GFN1-xTB (tight binding) predicts that rhombohedral B2PAs (space group R3m, no. 160) (+2.4% biaxial (10-10) strain at constant perpendicular cell length) has a computed Eg of 1.51 eV.
MS1 gives tetragonal InGa2BN4 (space group P-4m2, no. 115) a computed Eg of 1.32 eV.
TASK gives rhombohedral Bi2Se2S (space group R3m, no. 160) a computed Eg of 1.28 eV.
hybrid DFT (HSE06) gives rhombohedral YNi4SnAl2 (space group R-3m, no. 166) a computed Eg of 0.00 eV.
evGW0@r2SCAN predicts that tetragonal BiOBr (-4.5% biaxial (001) strain at constant perpendicular cell length) has a computed Eg of 3.79 eV. Experiment gives unstrained BiOBr (matlockite (PbFCl type), P4/nmm) a band gap of 2.8 eV (approximate).
hybrid DFT (HSE06) gives monoclinic Pb5SnS6 (space group P2/m, no. 10) (at a pressure of 3 GPa) a computed Eg of 0.27 eV.
DFT (PBEsol) gives tetragonal SrNbNO2 (space group I4/mcm, no. 140) a computed Eg of 0.32 eV. In experiments on SrNbNO2 (I4/mcm), the band gap is 1.8 eV (perovskite, powder, UV-vis diffuse reflectance spectroscopy).
r2SCAN-L gives B2 TiPd (space group Pm-3m, no. 221) a computed Eg of 0.00 eV.
r2SCAN+D3(BJ) predicts that C18H4F4N4S4 (space group P-1) has a computed Eg of 1.27 eV.
hybrid DFT (HSE06) predicts that orthorhombic GaVSe4 (space group Pnc2, no. 30) has a computed Eg of 0.00 eV.
DFT (r2SCAN) gives Zr8Au2GaPd (space group P422) (on the lattice of Zr8Cu2GaPd) a computed Eg of 0.00 eV.
hybrid DFT (HSE06) gives rhombohedral Cd2Hg3S5 (space group R3m, no. 160) (+1.2% uniaxial strain parallel to [1-100]) a computed Eg of 0.91 eV.
DFT (LDA) predicts that L10 TiRh (+3% [100]/[001] shear strain) has a computed Eg of 0.00 eV. As measured, unstrained TiRh (phase not stated) has a band gap of 0 eV (a metal, no gap).
hybrid DFT (HSE06) predicts that monoclinic Ga3AlN2As2 (space group Pm, no. 6) ((001) in-plane biaxial strain of -2%) has a computed Eg of 0.00 eV.
DFT (r2SCAN) gives orthorhombic CTe2 (space group Cmce, no. 64) (at a pressure of 3 GPa) a computed Eg of 0.00 eV.
hybrid DFT (HSE06) gives Mn3Sn (space group Pm-3n) (remark: not the ground state) a computed Eg of 0.00 eV. As measured, Mn3Sn (P63/mmc) has a band gap of 0 eV (a metal, no gap).
hybrid DFT (HSE06) gives monoclinic Sr2YScAg4Zn4 (space group C2/m, no. 12) (+3.38% [001]/[010] shear strain) a computed Eg of 0.00 eV.
WC gives orthorhombic SrHfO3 (space group Cmcm, no. 63) (uniaxial [100] strain of +2%, laterally clamped) a computed Eg of 3.66 eV. Measurements on unstrained SrHfO3 (cubic perovskite, Pm-3m) find a band gap of 6.1 eV.
DFT (PBEsol) predicts that rock-salt NbC (+1.12% [110]/[001] shear strain) has a computed Eg of 0.00 eV. Experimentally, unstrained NbC (NaCl type, Fm-3m) has a band gap of 0 eV (a metal, no gap).
DFT (r2SCAN) predicts that cubic Ba3CaS4 (space group Pm-3m, no. 221) has a computed Eg of 2.62 eV.
WC predicts that tetragonal Ti2Ru3Ni2Al3 (space group P4mm, no. 99) has a computed Eg of 0.00 eV.
DFT (PBEsol) predicts that orthorhombic Ir3Fe3Cu2 (space group Cmmm, no. 65) (-3.6% biaxial (001) strain at constant perpendicular cell length) has a computed Eg of 0.00 eV.
DFT (PBEsol) gives orthorhombic RhN2 (space group Pnnm, no. 58) (-0.8% uniaxial strain parallel to [010]) a computed Eg of 0.00 eV.
hybrid DFT (HSE06) gives WMnFeGa (space group F-43m) (remark: doubtful) a computed Eg of 0.27 eV.